BaMnPF (P4/nmm): calculated and measured properties

### Lattice constant c
| source | value | notes |
|---|---|---|
| DFT-r2SCAN | 9.46 Å | calculated |
| DFT-PBEsol | 9.342 Å | calculated |
| expt. | 9.504 Å | 293 K, diffraction |

### Volume
| source | value | notes |
|---|---|---|
| WC | 18.29 Å³/atom | calculated |
| DFT-r2SCAN | 20.66 Å³/atom | calculated |
| r2SCAN+rVV10 | 20.32 Å³/atom | calculated |
| DFT-HSE06 | 21.18 Å³/atom | calculated |
| HISS | 21.79 Å³/atom | calculated |
| optPBE-vdW | 19.05 Å³/atom | calculated |
| PET-OMat-S (machine-learned potential) | 22.92 Å³/atom | calculated |
| DFT-PBEsol | 18.14 Å³/atom | calculated |
| expt. | 20.75 Å³/atom | 293 K, diffraction |

### Lattice constant a
| source | value | notes |
|---|---|---|
| DFT-r2SCAN | 4.253 Å | calculated |
| DFT-PBEsol | 3.947 Å | calculated |
| expt. | 4.179 Å | powder |